How well do first-principles methods describe Er7C2NI12 (P-1)?

Volume. Calculations give 33.29 Å³/atom with r²SCAN+rVV10. Experiment gives 33.56 Å³/atom (diffraction).